Simulation summary

crystal & symmetry & case & theory & remark & result & experiment \\
\hline
AuCu$_5$I$_6$ & P3m1 & -1% equibiaxial strain in (11$\bar{2}$0) & DFT-PBEsol & - & strain normal to the (11-20) plane 1.175 % & - \\
InGa$_2$Bi$_3$ & P3m1 & -1.6% equibiaxial strain in (0001) & DFT-PBEsol & - & lattice constant a 4.488 Å; lattice constant c 11.39 Å; density 7.369 g/cm³; mean distance to the nearest neighbour 2.760 Å; shortest distance from Bi to its first shell of neighbours 2.735 Å; longest distance from Bi to its first shell of neighbours 2.895 Å & - \\
CoVO$_2$F$_4$ & P3$_1$ & - & PBE+U & - & net magnetic moment 0.17 μB per atom & - \\
VSe$_2$ (vanadium diselenide) & P$\bar{3}$m1 & - & r2SCAN+rVV10 & doubtful & mean Fermi velocity 2.550 10⁵ m/s & - \\
CoNi$_3$Ge$_8$ & P4/mmm & - & DFT (LDA) & - & density 7.719 g/cm³; mean distance to the nearest neighbour 2.416 Å; lattice constant a 3.946 Å; lattice constant c 11.28 Å; mean distance from the Ge site to its first shell of neighbours 2.582 Å & - \\
CuAl & P4/mmm & - & DFT-PBEsol & without LO-TO splitting & highest zone-center phonon frequency 264 cm⁻¹ & - \\
Ge$_5$Si$_3$ & Cm & +2% equibiaxial strain in (001) & Tersoff (force field) & - & energy relative to the unstrained cell 9.139 meV/atom; mean in-plane stress, positive in tension 3.299 GPa & - \\
MgZnO$_2$ & Cm & +1.5% (001) biaxial strain, out-of-plane dimension fixed & PET-OMAD-S+D3(BJ) (machine-learned potential) & - & energy relative to the unstrained cell 4.710 meV/atom; mean in-plane stress, positive in tension 4.194 GPa & - \\
AlWCO & P3m1 & - & PET-OMAD-S (machine-learned potential) & - & elastic constant C11 239.4 GPa; elastic constant C12 254.6 GPa; elastic constant C13 183.8 GPa; elastic constant C33 252.9 GPa; elastic constant C44 -28.32 GPa & - \\
Ag$_4$ClI$_3$ & Cm & under 0.5 GPa & HSE06+D3(BJ) & - & calculated smallest direct gap 2.354 eV & - \\
Ta$_2$WPtSi$_4$ & Pm & [010] axis strained by +1.5%, remaining dimensions unchanged & DFT-PBEsol & - & density of states within about 0.2 eV of the Fermi level 0.596 states/eV per atom & - \\
B$_4$NPSb$_2$ & R3m & - & DFT-PBEsol & - & density of states within about 0.2 eV of the Fermi level 0.133 states/eV per atom & - \\
NaNiNO4 & Pnma & - & DFT-r2SCAN & - & largest spin moment on one atom 1.660 μB & - \\
Sr3GaPO7 & P63mc & on the lattice of Ba3GaPO7 & DFT-PBE & - & mean electron effective mass 0.45 electron masses & - \\
W$_2$MoSi$_6$ & C2/m & - & PET-OMat-S (machine-learned potential) & - & formation energy -0.38 eV per atom & - \\
Sn$_6$SSe$_2$Te$_3$ & C2/m & - & PET-OMAD-S (machine-learned potential) & - & volume 28.1 Å³ per atom & - \\
VNbO4 & Cmmm & +2% biaxial strain in the (100) plane & DFT-PBE & - & volume 11.5 Å³ per atom & - \\
cubic molybdenum trioxide & - & with the lattice vectors of OsO$_3$ & DFT (LDA) & - & bulk modulus 295 GPa & - \\
Ni2SbVO6 & R3 & - & PBE+U & - & volume 10.8 Å³ per atom & - \\
GeO (germanium monoxide) & - & 2D slab & DFT-HSE06 & - & ionization potential 6.38 eV & - \\
Cr3P & I-42m & - & DFT-r2SCAN & - & density of states within about 0.4 eV of the Fermi level 0.984 states/eV per atom & - \\
MoRe$_3$S$_4$Te$_4$ & R3m & - & PET-MAD-S 1.6 (machine-learned potential) & - & lowest optical phonon at the zone centre (negative if imaginary) 95.07 cm⁻¹ & - \\
GaYBN3 & P3m1 & - & DFT-HSE06 & - & calculated band gap 2.26 eV & - \\
GaAlO$_3$ & Cm & - & PBEsol+D3(BJ) & - & calculated band gap 3.13 eV & GaAlO3 (alloy, R-3c): band gap = 6.45 eV (film, XPS energy-loss onset) \\
PbFe$_2$ZrO$_6$ & R3 & -1% [0001] uniaxial strain & DFT-PBE & - & calculated smallest direct gap 0.928 eV & - \\
WMoO$_6$ & Pm & +2.4% [010] uniaxial strain & rVV10 & - & lowest optical phonon at the zone centre (negative if imaginary) 69.66 cm⁻¹ & - \\
AuAlTe$_2$ & R$\bar{3}$m & - & PET-OMAD-S (machine-learned potential) & without LO-TO splitting & highest zone-center phonon frequency 223 cm⁻¹ & - \\
MnFePt$_3$Ni$_3$ & P$\bar{4}$m2 & - & PET-OMat-S (machine-learned potential) & - & volume 12.9 Å³ per atom & - \\
SnGe$_3$Se$_4$ & Pm & [010] axis strained by +1.5%, remaining dimensions unchanged & DFT (LDA) & - & calculated smallest direct gap 0.583 eV & - \\
AlIn$_5$As$_6$ & Cm & -2% [010] uniaxial strain & PET-OMAD-S (machine-learned potential) & - & volume 27.0 Å³ per atom & - \\
Pb$_2$STe & R$\bar{3}$m & - & PBEsol0 & - & calculated band gap 1.38 eV & - \\
Zr$_2$CN & R$\bar{3}$m & - & PET-MAD-S 1.6 (machine-learned potential) & - & volume 12.6 Å³ per atom & - \\